{"formula": "Ag2CoAl", "sg": "P4/mmm", "case": "6 GPa", "xc": "EAM (force field)", "volume per atom [Å^3/atom]": 14.9}
{"formula": "ordered SnCd0.5Zn0.5O2", "sg": "P4/mmm", "xc": "SevenNet-l3i5 (machine-learned potential)", "lowest q = 0 optical phonon frequency ν_opt (minus sign if imaginary) [cm⁻¹]": -311.0}
{"formula": "WMo2ReS8", "sg": "P3m1", "case": "-1% biaxial strain in the (0001) plane", "xc": "PBE+D3(BJ)", "cell parameter a [angstrom]": 3.117, "c [angstrom]": 24.15, "D_calc [g/cm³]": 6.686, "mean nearest-neighbor separation [angstrom]": 2.397, "shortest bond length from Re to its first coordination sphere [angstrom]": 2.397, "longest Re bond length in the first coordination shell [angstrom]": 2.401}
{"formula": "Ga7AlP3As5", "sg": "Cm", "case": "-1.6% biaxial strain in the (001) plane", "xc": "DFT (PBEsol)", "strain energy [meV atom⁻¹]": 5.520, "mean in-plane stress σ∥ (positive = tensile) [GPa]": -2.388}
{"formula": "TmP", "sg": "Fm-3m", "xc": "DFT (PBEsol)", "remark": "not the ground state; without LO-TO splitting", "highest phonon wavenumber at q = 0 (without LO–TO splitting) [cm⁻¹]": 249}
{"formula": "TiReS2Se2", "case": "sheet", "xc": "DFT-LDA", "density of states N(E) averaged over approximately EF ± 0.2 eV [states/eV per atom]": 0.347}
{"formula": "ZrNb7N8", "sg": "C2/m", "xc": "DFT-LDA", "remark": "doubtful: it includes the strain energy of another functional's geometry", "E_f [eV atom⁻¹]": -1.73}
{"formula": "ordered Sc0.8In0.2N", "sg": "R-3m", "case": "(0001) plane strained biaxially by -1%", "xc": "DFT (PBE)", "volume per atom [Å^3/atom]": 11.7}
{"formula": "ordered Mg0.5Zn0.5O", "sg": "P4/mmm", "case": "-1.6% uniaxial deformation along [110]", "xc": "PET-OMAD-S+D3(BJ) (machine-learned potential)", "strain energy [meV atom⁻¹]": 1.812, "axial stress under uniaxial loading (tensile positive) [GPa]": -3.945}
{"formula": "PtPb4", "sg": "P4/nbm", "xc": "DFT (PBEsol)", "cell parameter a [angstrom]": 6.715, "c [angstrom]": 5.885, "D_calc [g/cm³]": 12.81, "mean nearest-neighbor separation [angstrom]": 2.897, "shortest bond length from Pb to its first coordination sphere [angstrom]": 2.897, "longest Pb bond length in the first coordination shell [angstrom]": 3.749, "expt.": "a = 6.666, c = 5.978 Å (powder X-ray diffraction)"}
{"formula": "LaLuAl2O6", "sg": "P4/nbm", "xc": "DFT (PBE)", "calculated minimum direct energy gap [eV]": 3.433}
{"formula": "Li2ZnCdP2", "sg": "P-4m2", "case": "+1% uniaxial strain along [100]", "xc": "DFT (PBE)", "remark": "without LO-TO splitting", "highest phonon wavenumber at q = 0 (without LO–TO splitting) [cm⁻¹]": 364}